Simulation summary

theta-Al2O3 (C2/m, No. 12), ε_[001] = -1%, uniaxial by HSE06@PBE => calculated smallest direct gap 6.800 eV [lab value: unstrained Al2O3 (α, R-3c): band gap = 8.7 eV (single crystal)]
SnSi5Ge6 (C2, No. 5), biaxial ε_∥ = +2%, (010) plane by PBE => calculated smallest direct gap 0.348 eV
LaBiAl2O6 (P4/mmm, No. 123) by r2SCAN => calculated smallest direct gap 3.753 eV
Sb2S3, 2D sheet by PBE => calculated smallest direct gap 1.492 eV
thenardite-type Ag2SO4 by HSE06@PBE => calculated smallest direct gap 3.221 eV
In3GaH12 (R-3m, No. 166) by PBEsol+D3 => calculated smallest direct gap 1.828 eV
Mg6CdZnO8 (P4/mmm, No. 123) by HSE06@PBE => calculated smallest direct gap 4.463 eV
KLiSnN2 (P-4m2, No. 115) by HSE06@PBE => calculated smallest direct gap 1.713 eV
La2ScInO6 (P21/c), +2.4% biaxial strain in the (001) plane by HSEsol => calculated smallest direct gap 5.785 eV
InI, 2D sheet, isotropic in-plane strain of +1.6% by HSEsol => calculated smallest direct gap 2.580 eV
Mg3SSe2 (P3m1) by HSE06@PBE => calculated smallest direct gap 3.492 eV
Sr2NBr (R-3m) by PBE+D2 => calculated smallest direct gap 1.984 eV
Tl2ZnI4 (P2_1, No. 4) by HSE06@PBE => calculated smallest direct gap 3.702 eV
Ga2PSb (P-4m2, No. 115), biaxial ε_∥ = +1%, (001) plane by WC (remark: doubtful: the gap is so narrow that the bands may be crossed or inverted) => calculated smallest direct gap 0.051 eV
WMoS4 (P-6m2, No. 187), biaxial ε_∥ = -3%, (0001) plane by GFN1-xTB (tight binding) (remark: doubtful: it relaxed to a cell whose proportions differ from the given one's by over 8%) => calculated smallest direct gap 1.534 eV [lab value: unstrained Mo0.5W0.5S2 (alloy, 2H, P63/mmc): smallest direct gap = 1.94 eV (80 K, reflectance spectroscopy)]
Mg4SnZnO6 (P2/m, No. 10), pressurized to 4 GPa by mBJ => calculated smallest direct gap 1.460 eV
CdZnS2 (P3m1, No. 156) by HSE06@PBE => calculated smallest direct gap 2.282 eV
Ba2ZrTiO6 (P4/mmm, No. 123), +3.6% shear, axes [100] and [001] by HSE03 => calculated smallest direct gap 3.128 eV
Ba2PbHf3O9 (P4/mmm, No. 123), pressurized to 4 GPa by HSE06 => calculated smallest direct gap 4.762 eV
HfZr3O8 (Pmm2, No. 25), (100) biaxial strain, ε_∥ = +2%, ε_⊥ = 0 by PBEsol => calculated smallest direct gap 4.125 eV
HfTiS4 (P3m1, No. 156) by GW (G0W0 from PBE) => calculated smallest direct gap 1.556 eV
anatase TiO2 (I41/amd), -2% biaxial strain in the (100) plane by r2SCAN => calculated smallest direct gap 2.890 eV [lab value: unstrained TiO2 (anatase, I41/amd): smallest direct gap = 3.5 eV]
HfZrSe4 (P-3m1, No. 164), biaxial ε_∥ = +1%, (0001) plane by r2SCAN => calculated smallest direct gap 1.183 eV
InGaO3 (R3c), +0.8% uniaxial strain along [11-20] by HSE06@PBE => calculated smallest direct gap 3.346 eV [lab value: unstrained InGaO3 (β-Ga2O3 type, C2/m): band gap = 3.3 eV (approximate)]